{"compound": "NiZnSn2", "space_group": "P-3m1", "system": "-1% biaxial strain parallel to (0001)", "method": "PBE", "lattice constant a [Å]": 4.199, "lattice constant c [Å]": 5.103, "density [g/cm³]": 7.705, "mean distance to the nearest neighbour [Å]": 2.599, "shortest distance from Ni to its first shell of neighbours [Å]": 2.551, "longest distance from Ni to its first shell of neighbours [Å]": 2.647}
{"compound": "IrCoNiSi6", "space_group": "I4mm", "method": "PBE", "density of states within about 0.2 eV of the Fermi level [states/eV per atom]": 0.292}
{"compound": "HfMoO5", "space_group": "I4mm", "system": "at 5 GPa", "method": "HSEsol", "computed smallest direct gap [eV]": 2.320}
{"compound": "K2BiNbO6", "space_group": "Fm-3m", "system": "pressure: 2 GPa", "method": "r2SCAN", "mean electron effective mass [m_e]": 0.26}
{"compound": "WN2", "space_group": "P-6m2", "system": "-1% [1-100] uniaxial strain", "method": "PBEsol", "lattice constant a [Å]": 2.876, "lattice constant c [Å]": 3.895, "density [g/cm³]": 12.53, "mean distance to the nearest neighbour [Å]": 1.630, "shortest distance from N to its first shell of neighbours [Å]": 1.408, "longest distance from N to its first shell of neighbours [Å]": 1.408, "expt.": "unstrained WN2 (phase not stated): density = 7.7 g/cm³ (298 K)"}
{"compound": "Cd8Se3Te5", "space_group": "Pm", "system": "-2.4% uniaxial strain along [010]", "method": "MACE-MPA-0+D3(BJ) (machine-learned potential)", "energy relative to the unstrained cell [meV/atom]": 2.054, "uniaxial stress, positive in tension [GPa]": -0.840}
{"compound": "CuPt-ordered GaAlAs2", "space_group": "R3m", "system": "-4.5% uniaxial strain along [0001]", "method": "PBE", "energy relative to the unstrained cell [meV/atom]": 18.66, "uniaxial stress, positive in tension [GPa]": -5.583}
{"compound": "ordered SnS1.25Se0.75", "space_group": "Cm", "system": "54% unlike-species pairs, Cm ordering", "method": "PBEsol0", "computed smallest direct gap [eV]": 2.220, "expt.": "SnS1.25Se0.75 (alloy, P-3m1): optical gap = 1.71 eV (300 K, piezoreflectance)"}
{"compound": "ordered Ba0.25Ca0.75O", "space_group": "C2/m", "system": "-1.5% biaxial strain parallel to (010)", "method": "PBE+D3(BJ)", "volume [Å³/atom]": 15.6}
{"compound": "SnGeBi4Te8", "space_group": "C2/m", "method": "PBE", "lattice constant a [Å]": 27.30, "lattice constant b [Å]": 4.404, "lattice constant c [Å]": 7.660, "density [g/cm³]": 7.418, "mean distance to the nearest neighbour [Å]": 3.066, "β of the conventional cell [°]": 95.54}
{"compound": "Ge4N4SO", "space_group": "Cm", "method": "PBE", "mean electron effective mass [m_e]": 0.28}
{"compound": "ZrSe2", "space_group": "P6_3/mmc", "method": "PBE+D3(BJ)", "density of states within about 0.2 eV of the Fermi level [states/eV per atom]": 0.224, "energy relative to the P42/nmc structure [meV/atom]": -94.27}
{"compound": "ordered Ga0.375Al0.625N", "space_group": "P3m1", "system": "25% unlike-species pairs, P3m1 ordering", "method": "PBEsol", "computed smallest direct gap [eV]": 2.863}
{"compound": "ZnSe", "space_group": "P63mc", "system": "on the lattice of MnSe", "method": "PBE", "bulk modulus [GPa]": 34, "expt.": "unstrained ZnSe (F-43m): bulk modulus = 62.4 GPa"}
{"compound": "BaLaMn2Sb4", "space_group": "I4mm", "system": "+1.2% biaxial strain parallel to (110)", "method": "PBE", "lattice constant a [Å]": 4.448, "lattice constant c [Å]": 23.25, "density [g/cm³]": 6.306, "mean distance to the nearest neighbour [Å]": 3.015, "shortest distance from Ba to its first shell of neighbours [Å]": 3.579, "longest distance from Ba to its first shell of neighbours [Å]": 4.448}
{"compound": "ordered Sn0.75Si0.25O2", "space_group": "P2", "method": "PBEsol", "volume [Å³/atom]": 10.8}
{"compound": "Ga2Al3P3As2", "space_group": "Cm", "method": "GFN1-xTB (tight binding)", "shear modulus (Hill average) [GPa]": 35.04, "Young's modulus (Hill average) [GPa]": 89.36}
{"compound": "rutile MgF2", "system": "-3.6% biaxial strain parallel to (001)", "method": "PBEsol", "static dielectric constant": 5.4, "expt.": "unstrained MgF2 (P42/mnm): static permittivity = 5.5"}
{"compound": "MgPbSSe", "space_group": "R3m", "system": "-2.4% biaxial strain parallel to (11-20)", "method": "LDA", "mean electron effective mass [m_e]": 0.26}
{"compound": "YSc2BN4", "space_group": "I4/mmm", "method": "PBEsol", "density of states within about 0.2 eV of the Fermi level [states/eV per atom]": 0.033, "shear modulus (Hill average) [GPa]": 95.20, "Young's modulus (Hill average) [GPa]": 240.4, "elastic constant C11 [GPa]": 253.5, "elastic constant C12 [GPa]": 51.06, "elastic constant C13 [GPa]": 104.6}
{"compound": "GeMoCSn", "space_group": "Pmm2", "method": "PET-OMat-S (machine-learned potential)", "lowest optical phonon at the zone centre (negative if imaginary) [cm⁻¹]": 59.59}
{"compound": "Mo3ReS7Te", "space_group": "P3m1", "method": "PBEsol", "computed band gap [eV]": 0.00}
{"compound": "Al2Cu", "space_group": "I4/mmm", "system": "pressure: 6 GPa", "method": "PBE", "density of states within about 0.2 eV of the Fermi level [states/eV per atom]": 0.362}
{"compound": "Sn2HfGeN4", "space_group": "Cm", "method": "HSE06@PBE", "computed band gap [eV]": 1.74}